Ga₆Se₅S [P3m1, No. 156] (uniaxially strained by +2.4% along [11̄00]) was studied in MGGAC, where its calculated band gap equals 1.82 eV.
Lu₂SiS [R3̄m, No. 166] was studied in DFT-HSE06, where its calculated band gap equals 0.00 eV.
CdBaOSe [P6₃mc, No. 186] (under biaxial strain of +1.5% in the (0001) plane, other dimensions fixed) was studied in DD-PBE0, where its calculated band gap equals 2.82 eV.
LaYInGa [P4mm] was studied in HISS+SOC, where its calculated band gap equals 0.00 eV.
Within mBJ, YGaAlAs3 [C2221] is found to have a calculated band gap of 1.58 eV.
Within DFT-PBEsol, PtRuTiHfSb₂ [Cc, No. 9] (uniaxially strained by +2.4% along [010]) is found to have a calculated band gap of 0.86 eV.
Within DFT-HSE06, CdSr₂Se₂F₂ [P4̄m2, No. 115] (using the Ba₂CdSe₂F₂ cell parameters) is found to have a calculated band gap of 2.40 eV.
Within DFT-r2SCAN, AgY₂O₂ [I4/mmm, No. 139] is found to have a calculated band gap of 0.00 eV.
Within DFT (LDA), BiO₂ [C2/c, No. 15] is found to have a calculated band gap of 1.00 eV. When BiO2 (C2/c) is measured, the optical gap is 2.0 eV (at an unstated temperature).
Si₂S₃O [C2, No. 5] ((010) in-plane biaxial strain of +1%) was studied in DFT-PBEsol, where its calculated band gap equals 3.19 eV.
Within TPSS, Nb₂VZrN₄ [P3m1, No. 156] is found to have a calculated band gap of 0.00 eV.
ordered Cd₀.₅Mg₀.₅S [Pmn2₁, No. 31] (+2.4% [001] uniaxial strain, lateral dimensions fixed) was studied in r2SCANh, where its calculated band gap equals 2.96 eV.
Within rVV10, SnCuRh₂ [I4/mmm, No. 139] is found to have a calculated band gap of 0.00 eV.
Within DFT-HSE06, Zn₂Mo [R3̄m, No. 166] (using the MoPd₂ cell parameters) is found to have a calculated band gap of 0.00 eV.
SnGaTi₄ [P6̄m2, No. 187] ((112̄0) in-plane biaxial strain of -4.5%) was studied in HSE12s, where its calculated band gap equals 0.00 eV.
CdCaAsH [P6₃mc, No. 186] (uniaxially strained by +1% along [112̄0]) was studied in optB88-vdW, where its calculated band gap equals 1.13 eV.
BeHF [I2₁2₁2₁, No. 24] was studied in DFT-HSE06, where its calculated band gap equals 7.63 eV.
SnAl₇Ba₂ [P4̄m2, No. 115] (using the Ba₂Al₇Ge cell parameters) was studied in DFT-HSE06, where its calculated band gap equals 0.00 eV.
HfTaNiSi3 [Amm2] was studied in DFT-HSE06, where its calculated band gap equals 0.00 eV.
Au₂SrTe₂ [P3̄m1, No. 164] was studied in DFT (LDA), where its calculated band gap equals 0.00 eV.
Within LDA (VWN), Au₄Sc [I4/m, No. 87] is found to have a calculated band gap of 0.00 eV.
CdGeN₂ [I4̄2d, No. 122] (under biaxial strain of +1.6% in the (001) plane, other dimensions fixed) was studied in LMBJ, where its calculated band gap equals 1.83 eV.
Hf2TaMoC4 [I4/mmm] was studied in PBEsol+DMFT, where its calculated band gap equals 0.00 eV.
GaAlO₂Cl₂ [Pmm2, No. 25] was studied in HSE06+D3, where its calculated band gap equals 5.94 eV.